r2SCAN gives CdMgGe$_2$O$_6$ (space group C2/c) a ΔE$_f$ of -1.97 eV/atom. r2SCAN predicts that In$_2$Pt$_4$HfSc (space group P$\bar{6}$m2) has a ΔE$_f$ of -0.96 eV/atom. r2SCAN predicts that Al$_6$IrGe$_2$ (space group P$\bar{6}$2m) has a ΔE$_f$ of -0.27 eV/atom. r2SCAN gives Ga$_3$IrCo$_2$Zr$_3$ (space group P$\bar{6}$2m) a ΔE$_f$ of -0.63 eV/atom. r2SCAN gives WIn$_2$Ba$_3$O$_9$ (space group Immm) a ΔE$_f$ of -2.62 eV/atom. r2SCAN gives InMgYS$_4$ (space group Imma) a ΔE$_f$ of -1.59 eV/atom. r2SCAN predicts that La6Ag2N (space group P21/c) has a ΔE$_f$ of -0.45 eV/atom. r2SCAN gives Ti3Al (space group I4/mmm) a ΔE$_f$ of -0.27 eV/atom. Experimentally, Ti3Al (P63/mmc) has a formation enthalpy of -100 kJ/mol.